First-principles data

| formula | space group | theory | V/N [A^3/atom] | experimental value |
|---|---|---|---|---|
| Cs2LiGaF6 | P-3m1 | DFT (r2SCAN) | 17.0 | volume 17.20 Å³/atom (diffraction) |